DFT results

According to DFT-PBE, hexagonal Fe$_{2}$PBi in P$\bar{6}$m2, No. 187 has a lattice constant c of 6.651 Å, a density of 9.260 g/cm³ and a mean distance to the nearest neighbour of 2.419 Å.
At the DFT-PBE level, trigonal AuCoAs$_{2}$ in P$\bar{3}$m1, No. 164 (+1.5% biaxial strain in the (10-10) plane) shows a lattice constant c of 5.407 Å, a density of 9.766 g/cm³, a mean distance to the nearest neighbour of 2.487 Å, a shortest distance from Co to its first shell of neighbours of 2.415 Å, a longest distance from Co to its first shell of neighbours of 2.704 Å and a strain normal to the (10-10) plane of -1.796 %.
According to PBE+D3(BJ), rhombohedral PbSiP$_{2}$ in R3m, No. 160 (-1.6% biaxial strain in the (0001) plane) (remark: doubtful) has a lattice constant c of 25.34 Å.
According to DFT-r2SCAN, hexagonal KCo$_{2}$In$_{9}$ in P6/mmm, No. 191 (+1.5% biaxial strain in the (10-10) plane) has a lattice constant c of 4.298 Å, a density of 6.888 g/cm³, a mean distance to the nearest neighbour of 2.797 Å, a shortest distance from K to its first shell of neighbours of 3.804 Å, a longest distance from K to its first shell of neighbours of 4.446 Å and a strain normal to the (10-10) plane of -1.010 %. As measured, unstrained KCo2In9 (P6/mmm) has a = 8.791, c = 4.236 Å (293 K, diffraction).
According to DFT-PBEsol, tetragonal Sr$_{3}$HfTiO$_{7}$ in I4mm, No. 107 (-1.2% uniaxial strain along [100]) has a lattice constant c of 20.51 Å, a density of 6.129 g/cm³, a mean distance to the nearest neighbour of 2.119 Å, a shortest distance from Ti to its first shell of neighbours of 1.924 Å, a longest distance from Ti to its first shell of neighbours of 2.007 Å and a mean transverse strain of 0.242 %.
At the DFT-PBEsol level, rhombohedral ordered GaTe$_{0.5}$Se$_{0.5}$ in R$\bar{3}$m, No. 166 (+1% biaxial strain in the (11-20) plane) shows a lattice constant c of 19.72 Å, a density of 6.396 g/cm³, a mean distance to the nearest neighbour of 2.784 Å, a shortest distance from Te to its first shell of neighbours of 2.875 Å, a longest distance from Te to its first shell of neighbours of 2.893 Å and a strain normal to the (11-20) plane of -0.785 %.
According to DFT-PBE, tetragonal Yb$_{2}$SO in P4/mmm, No. 123 (-2% biaxial strain in the (001) plane) has a lattice constant c of 5.299 Å, a density of 9.368 g/cm³, a longest distance from O to its first shell of neighbours of 2.649 Å and a strain normal to the (001) plane of 0.492 %.
According to DFT-r2SCAN, trigonal Ba$_{3}$Si$_{6}$N$_{2}$O$_{12}$ in P$\bar{3}$, No. 147 (-2% uniaxial strain along [1-100]) has a lattice constant c of 6.515 Å, a density of 4.220 g/cm³, a mean distance to the nearest neighbour of 1.771 Å, a shortest distance from Si to its first shell of neighbours of 1.588 Å, a longest distance from Si to its first shell of neighbours of 1.731 Å and a mean transverse strain of 0.588 %. Experimentally, unstrained Ba3Si6N2O12 (P-3) has a = 7.5, c = 6.5 Å.
According to DFT-r2SCAN, tetragonal TiZrCN in P4/mmm, No. 123 (+1.5% uniaxial strain along [100]) has a lattice constant c of 4.425 Å, a density of 5.963 g/cm³, a mean distance to the nearest neighbour of 2.212 Å, a shortest distance from N to its first shell of neighbours of 2.212 Å, a longest distance from N to its first shell of neighbours of 2.280 Å and a mean transverse strain of -0.300 %.
According to DFT-PBE, trigonal W$_{2}$MoCrN$_{4}$ in P3m1, No. 156 (+2% biaxial strain in the (10-10) plane) (remark: doubtful) has a lattice constant c of 11.40 Å, a density of 11.80 g/cm³, a mean distance to the nearest neighbour of 2.134 Å, a shortest distance from Cr to its first shell of neighbours of 2.054 Å, a longest distance from Cr to its first shell of neighbours of 2.201 Å and a strain normal to the (10-10) plane of -1.141 %.
According to DFT-PBE, trigonal TaSiC$_{2}$ in P3m1, No. 156 (+0.5% biaxial strain in the (10-10) plane) has a lattice constant c of 22.26 Å, a density of 7.735 g/cm³, a mean distance to the nearest neighbour of 1.976 Å, a shortest distance from C to its first shell of neighbours of 1.935 Å, a longest distance from C to its first shell of neighbours of 2.192 Å and a strain normal to the (10-10) plane of -0.296 %.
According to DFT-PBE, NbMn$_{2}$ Laves phase (-1% uniaxial strain along [11-20]) has a lattice constant c of 7.911 Å, a density of 8.549 g/cm³, a mean distance to the nearest neighbour of 2.500 Å, a shortest distance from Mn to its first shell of neighbours of 2.309 Å, a longest distance from Mn to its first shell of neighbours of 2.472 Å and a mean transverse strain of 0.368 %. Experimentally, unstrained NbMn2 (C14, P63/mmc) has a = 4.89, c = 8 Å (powder, second phase present, XRD Rietveld).
According to DFT-PBE, tetragonal SrHfO3 in I4/mcm (+0.75% uniaxial strain along [100]) has a lattice constant c of 8.314 Å, a density of 7.474 g/cm³, a mean distance to the nearest neighbour of 2.196 Å, a shortest distance from Sr to its first shell of neighbours of 2.641 Å, a longest distance from Sr to its first shell of neighbours of 2.911 Å and a mean transverse strain of -0.174 %. Experimentally, unstrained SrHfO3 (perovskite) has a density of 7.74 g/cm³ (from unit-cell volume).
According to DFT-PBE, tetragonal Pb$_{2}$HfTiO$_{6}$ in I4/m, No. 87 (+3% uniaxial strain along [100]) has a lattice constant c of 8.097 Å, a density of 9.075 g/cm³, a mean distance to the nearest neighbour of 2.132 Å, a shortest distance from Pb to its first shell of neighbours of 2.648 Å, a longest distance from Pb to its first shell of neighbours of 3.109 Å and a mean transverse strain of -0.794 %.
At the DFT-r2SCAN level, Fe4Co5Ni in P4/mmm (+3% uniaxial strain along [100]) shows a lattice constant c of 13.94 Å, a density of 8.438 g/cm³, a mean distance to the nearest neighbour of 2.440 Å, a shortest distance from Co to its first shell of neighbours of 2.422 Å, a longest distance from Co to its first shell of neighbours of 2.913 Å and a mean transverse strain of -1.019 %.
According to DFT-PBE, rhombohedral InCrO$_{3}$ in R3c, No. 161 (-1% biaxial strain in the (10-10) plane) has a lattice constant c of 13.72 Å, a density of 6.410 g/cm³, a mean distance to the nearest neighbour of 2.010 Å, a shortest distance from O to its first shell of neighbours of 1.976 Å, a longest distance from O to its first shell of neighbours of 2.299 Å and a strain normal to the (10-10) plane of 0.859 %.
According to DFT-PBE, defect chalcopyrite CdIn$_{2}$Se$_{4}$ (+3.6% biaxial strain in the (100) plane) has a lattice constant c of 12.20 Å, a density of 5.019 g/cm³, a mean distance to the nearest neighbour of 2.654 Å, a shortest distance from In to its first shell of neighbours of 2.646 Å, a longest distance from In to its first shell of neighbours of 2.655 Å and a strain normal to the (100) plane of -4.131 %. Experimentally, unstrained CdIn2Se4 (β, I-4) has a = 5.81, c = 11.62 Å and a density of 5.54 g/cm³.
According to DFT-PBEsol, rhombohedral InGaO$_{3}$ in R32, No. 155 (-1.5% biaxial strain in the (10-10) plane) has a lattice constant c of 13.71 Å, a density of 6.999 g/cm³, a mean distance to the nearest neighbour of 2.010 Å, a shortest distance from O to its first shell of neighbours of 1.953 Å, a longest distance from O to its first shell of neighbours of 2.089 Å and a strain normal to the (10-10) plane of 1.409 %.
According to DFT-PBEsol, tetragonal LaGaAs in I$\bar{4}$m2, No. 119 (-2% biaxial strain in the (100) plane) has a lattice constant c of 15.91 Å, a density of 6.933 g/cm³, a mean distance to the nearest neighbour of 2.696 Å, a shortest distance from As to its first shell of neighbours of 2.442 Å, a longest distance from As to its first shell of neighbours of 2.454 Å and a strain normal to the (100) plane of 2.682 %.
According to DFT-PBE, Ag4SbAs in P4mm (+1.5% uniaxial strain along [100]) has a lattice constant c of 6.744 Å, a density of 8.487 g/cm³, a mean distance to the nearest neighbour of 2.773 Å, a shortest distance from Sb to its first shell of neighbours of 2.750 Å, a longest distance from Sb to its first shell of neighbours of 3.021 Å and a mean transverse strain of -0.580 %.
At the DFT-PBEsol level, hexagonal CdS in P6$_{3}$mc, No. 186 (+1% biaxial strain in the (10-10) plane) shows a lattice constant c of 27.19 Å, a density of 4.794 g/cm³, a mean distance to the nearest neighbour of 2.530 Å, a shortest distance from Cd to its first shell of neighbours of 2.530 Å, a longest distance from Cd to its first shell of neighbours of 2.536 Å and a strain normal to the (10-10) plane of -1.122 %. When unstrained CdS (wurtzite, zincblende) is measured, the density is 4.82 g/cm³ (300 K).
According to DFT-PBEsol, Na2S in P63/mmc (remark: doubtful) has a lattice constant c of 6.469 Å.
At the DFT-r2SCAN level, rhombohedral Zr$_{5}$Al$_{2}$C$_{3}$ in R$\bar{3}$m, No. 166 (+3% uniaxial strain along [11-20]) shows a lattice constant c of 51.45 Å, a density of 5.378 g/cm³, a mean distance to the nearest neighbour of 2.434 Å, a shortest distance from Zr to its first shell of neighbours of 2.247 Å, a longest distance from Zr to its first shell of neighbours of 2.418 Å and a mean transverse strain of -0.596 %.
According to DFT-PBEsol, GaVS4 in Cmmm (remark: doubtful) has a lattice constant c of 3.406 Å and a shortest distance from Ga to its first shell of neighbours of 2.344 Å.